DFT results

DFT (LDA) predicts that Hf2NbGeO8 (C2/m) (remark: doubtful) has a density of states within about 0.4 eV of the Fermi level of 0.172 states/eV per atom.
DFT (PBE) predicts that titanium aluminum carbide 312 MAX phase has a formation energy of -0.83 eV per atom.
DFT (PBEsol) gives HfMo5CN5 (P3m1) ((11-20)-plane biaxial strain: -4.5%, cell clamped out of plane) a density of states within about 0.4 eV of the Fermi level of 0.356 states/eV per atom, an energy relative to the unstrained cell of 129.1 meV/atom and a mean in-plane stress, positive in tension of -50.15 GPa.
PBE+D3 predicts that brownmillerite Sr2In2O5 (Ima2) has a computed band gap of 0.95 eV.
DFT (LDA) gives ordered Al0.75In0.25P (P-43m) (lattice fixed to that of InGa3P4) a computed smallest direct gap of 1.647 eV.
DFT (PBE) gives ordered PbZr0.5Hf0.5O3 (P4/mmm) (lattice fixed to that of Pb2ZrTiO6) a mean distance to the nearest neighbour of 2.202 Å and a mean distance from the Hf site to its 6 nearest neighbours of 2.035 Å.
DFT (PBE) gives ordered PbSe0.5Te0.5 (R-3m) a formation energy of -0.49 eV per atom.
DFT (PBEsol) gives AuIn (P-3m1) a density of states within about 0.2 eV of the Fermi level of 0.399 states/eV per atom.
GW (G₀W₀@PBE) gives h-BN (P63/mmc) a computed band gap of 5.16 eV. Measurements on it find a band gap of 6.4 eV (hexagonal, approximate).
DFT (PBEsol) predicts that ordered W0.5Mo0.5Se2 (P-6m2) has a computed smallest direct gap of 1.178 eV. In experiments on W0.5Mo0.5Se2 (alloy, P63/mmc), the smallest direct gap is 1.6 eV (80 K, reflectance).
revPBE gives a two-dimensional (2D) nanosheet of NbSnSSe3 (lattice fixed to that of VSnSSe3) a density of states within about 0.2 eV of the Fermi level of 0.451 states/eV per atom.
DFT (PBEsol) gives Ge3TiO8 (C2/m) (remark: without LO-TO splitting) a highest zone-center phonon frequency of 805 cm⁻¹.
DFT (PBEsol) predicts that CeCu2SiGe (I4mm) ((100)-plane biaxial strain: +1.6%, cell clamped out of plane) has a computed band gap of 0.00 eV.
PET-OMat-S (machine-learned potential) predicts that Cu3Au-type MnPt3 has a bulk modulus of 189 GPa.
DFT (PBEsol) predicts that In6P5Sb (Cm) (ε_[100] = -0.5%, uniaxial) has a volume of 26.7 Å³ per atom.
SevenNet-l3i5 (machine-learned potential) gives WMoO6 (P4/n) (+1% biaxial strain in the (001) plane) (remark: doubtful) a volume of 14.6 Å³ per atom.
MACE-MPA-0 (machine-learned potential) gives ZrTa2B3 (P-3m1) (remark: without LO-TO splitting) a highest zone-center phonon frequency of 601 cm⁻¹.
DFT (PBEsol) gives K2PdCl4 (potassium tetrachloropalladate(II)) (P4/mmm) ((100) biaxial strain, ε = +2.4%) a volume of 29.6 Å³ per atom. As measured, unstrained K2PdCl4 (P4/mmm) has a volume of 28.77 Å³/atom (diffraction).
PET-MAD-S 1.6 (machine-learned potential) gives ordered AlAs0.5Sb0.5 (R3m) a volume of 26.2 Å³ per atom.
DFT (PBEsol) predicts that Bi3Sb5 (R3m) has a shear modulus (Hill average) of 26.03 GPa, a Young's modulus (Hill average) of 65.26 GPa, an elastic constant C11 of 93.56 GPa, an elastic constant C12 of 29.23 GPa, an elastic constant C13 of 28.55 GPa and an elastic constant C33 of 52.90 GPa.
DFT (r2SCAN) gives AlBN2 (Pmm2) (external pressure of 4.5 GPa) a mean electron effective mass of 0.65 electron masses.
PET-MAD-S 1.6+D3(BJ) (machine-learned potential) predicts that CsCl-type rubidium iodide ((001) biaxial strain, ε = +2%) has an energy relative to the unstrained cell of 3.579 meV/atom and a mean in-plane stress, positive in tension of 0.676 GPa.
GFN1-xTB (tight binding) gives ordered AlP0.5As0.5 (R3m) a lowest optical phonon at the zone centre (negative if imaginary) of 42.72 cm⁻¹.
DFT (PBE) gives ordered HgS0.5Se0.5 (P3m1) a volume of 28.9 Å³ per atom.
rev-vdW-DF2 predicts that Pt3Se4Te2 (P3m1) (-2% biaxial strain in the (0001) plane) has a lattice constant a of 3.814 Å, a lattice constant c of 15.52 Å, a density of 9.820 g/cm³, a mean distance to the nearest neighbour of 2.579 Å, a shortest distance from Te to its first shell of neighbours of 2.642 Å and a longest distance from Te to its first shell of neighbours of 2.648 Å.
DFT (PBEsol) predicts that Sr3NAs (Pnma) has a mean electron effective mass of 0.13 electron masses.
HSE06@PBE predicts that normal spinel magnesium orthostannate (Fd-3m) has a computed smallest direct gap of 3.530 eV.
PET-OMAD-S (machine-learned potential) predicts that MgGaAlO4 (Imma) (ε_[100] = -1.6%, uniaxial) has a volume of 9.9 Å³ per atom.
MACE-MPA-0 (machine-learned potential) predicts that RuCo2Si6 (P-3m1) (ε_[0001] = -3%, uniaxial) has a volume of 13.6 Å³ per atom.
vdW-DF2 gives Ba2CaWS6 (I4/m) a computed smallest direct gap of 0.456 eV.
DFT (PBE) predicts that ordered Sn0.5Si0.5O2 (F-43m) has a formation energy of -1.93 eV per atom.
PBE0 predicts that HfSnSi2O8 (P2) has a computed band gap of 6.16 eV.